First-principles data

Experiment gives CdCl2 (R-3m) a volume of 24.94 Å³/atom (diffraction). We ran r²SCAN on orthorhombic cadmium chloride in Pnnm, No. 58 and found that its volume is 25 Å³ per atom. We ran PBE+D3(BJ) on W2SSe3 in Pmn21 (-2.25% biaxial strain in the (001) plane) and found that its computed band gap is 0.9 eV. When monoclinic EuSrO2 in P2/m, No. 10 (+3.6% uniaxial strain along [001]) is calculated with HSEsol, the largest spin moment on one atom is 6.766 μB. We ran LDA on tetragonal Ga2S2Te in I4_1md, No. 109 (+1.6% biaxial strain in the (001) plane) and found that its computed smallest direct gap is 2.043 eV. In experiments on unstrained CuGaSe2 (chalcopyrite, I-42d), the band gap is 1.7 eV (298 K). We ran GGA-PBEsol on tetragonal copper gallium diselenide in I-42d, No. 122 (on the lattice of CuGaS2) and found that its computed band gap is 0.9 eV. We ran PBE0 on ZnCl2 in R-3m and found that its computed band gap is 6.4 eV. When a sheet of MnCl2 is calculated with GGA-PBEsol, the mean electron effective mass is 1.38 electron masses. We ran GGA-PBE on orthorhombic Y2Sc3In2N7 in Imm2, No. 44 and found that its computed smallest direct gap is 0.976 eV. We ran GGA-PBEsol on tetragonal Mg2ScAsO2 in I4/mmm, No. 139 (at 4 GPa) and found that its lattice constant a is 3.858 Å, its lattice constant c is 10.77 Å, its density is 4.152 g/cm³, its mean distance to the nearest neighbour is 2.150 Å and its mean distance from the As site to its 4 nearest neighbours is 2.728 Å. When Li2PbNP in P4/mmm is calculated with PET-OMAD-S (machine-learned potential), the elastic constant C44 is 19.83 GPa. When orthorhombic Sr2ZrO4 in Pbam, No. 55 is calculated with GGA-PBE, the hole mass (harmonic mean over directions) is 1.408 m_e. When Lu2ZnS4 in Fd-3m is calculated with GGA-PBEsol, the lowest optical phonon at the zone centre (negative if imaginary) is 47.99 cm⁻¹. Experimentally, LaAlO3 (R-3c) has a formation enthalpy of -3588 kJ/mol for La2Al2O6 (298 K). We ran GGA-PBE on rhombohedral LAO in R-3c, No. 167 and found that its formation energy is -3.2 eV per atom. When CuAu-ordered In0.5Ga0.5Sb is calculated with PET-MAD-S 1.6 (machine-learned potential), the shear modulus (Hill average) is 23.99 GPa, the Young's modulus (Hill average) is 60.94 GPa, the elastic constant C11 is 80.00 GPa, the elastic constant C12 is 18.19 GPa, the elastic constant C13 is 33.83 GPa and the elastic constant C33 is 65.85 GPa. When monoclinic Cd2Cr2MnO8 in Cm, No. 8 is calculated with r²SCAN, the largest spin moment on one atom is 4.410 μB. We ran HSE06@PBE on a freestanding sheet of arsenic(III) sulfide and found that its computed smallest direct gap is 3.138 eV. When tetragonal Pb2TiTaO6 in P4/mmm, No. 123 is calculated with vdW-DF-cx, the volume is 13 Å³ per atom. We ran GGA-PBE on trigonal GaAl2Sb2As in P3m1, No. 156 (+3% biaxial strain in the (10-10) plane, other dimensions held) and found that its mean distance to the nearest neighbour is 2.626 Å, its shortest distance from Sb to its first shell of neighbours is 2.687 Å and its longest distance from Sb to its first shell of neighbours is 2.765 Å. In experiments on MgS (rock salt, Fm-3m), the static permittivity is 11. When B4 magnesium sulfide is calculated with GGA-PBEsol, the static dielectric constant is 7. When B20 RuGe (-2% uniaxial strain along [110]) is calculated with GGA-PBEsol, the energy relative to the unstrained cell is 4.571 meV/atom and the uniaxial stress, positive in tension is -5.120 GPa. We ran GGA-PBE on In4PAs3 in I-42m and found that its volume is 29 Å³ per atom. We ran GGA-PBE on ScNbO4 in Cmmm and found that its hole mass (harmonic mean over directions) is 2.024 m_e. We ran SevenNet-l3i5 (machine-learned potential) on tetragonal ordered ZnS0.5Se0.5 in P-4m2, No. 115 (-1% uniaxial strain along [100]) and found that its volume is 22 Å³ per atom. We ran GGA-PBEsol on trigonal Si3Ge2Sn in P3m1, No. 156 (+1.2% biaxial strain in the (0001) plane) and found that its lowest optical phonon at the zone centre (negative if imaginary) is 52.40 cm⁻¹. When tetragonal ordered Mn3Sn0.5Ge0.5 in P4/mmm, No. 123 is calculated with SevenNet-l3i5 (machine-learned potential) (remark: not the ground state), the shear modulus (Hill average) is 59.38 GPa, the Young's modulus (Hill average) is 149.2 GPa, the elastic constant C11 is 188.6 GPa, the elastic constant C12 is 35.45 GPa, the elastic constant C13 is 78.94 GPa and the elastic constant C33 is 156.3 GPa. We ran MACE-MPA-0 (machine-learned potential) on rhombohedral Ru4CSi3 in R3, No. 146 and found that its bulk modulus is 158 GPa. We ran LDA on ScGaAlN3 in Imm2 (+1% biaxial strain in the (001) plane) and found that its volume is 10 Å³ per atom. When CsCl-type LiPd is calculated with LDA, the formation energy is -0.4 eV per atom. When orthorhombic Nb2WMoSe8 in Pmm2, No. 25 (-2.25% uniaxial strain along [001], other dimensions held) is calculated with GGA-PBE (remark: doubtful: the average over energy may be far from the value at the Fermi level itself, and can even change the other way), the density of states within about 0.4 eV of the Fermi level is 0.467 states/eV per atom. Measurements on Si (Fd-3m) find a bulk modulus of 97.8 GPa. We ran WC on diamond cubic Si in Fd-3m and found that its bulk modulus is 91 GPa. When In2PCl in P-6m2 is calculated with rev-vdW-DF2, the volume is 35 Å³ per atom. We ran GGA-PBE on trigonal Cd5ZnS3Se3 in P3m1, No. 156 and found that its computed band gap is 0.7 eV.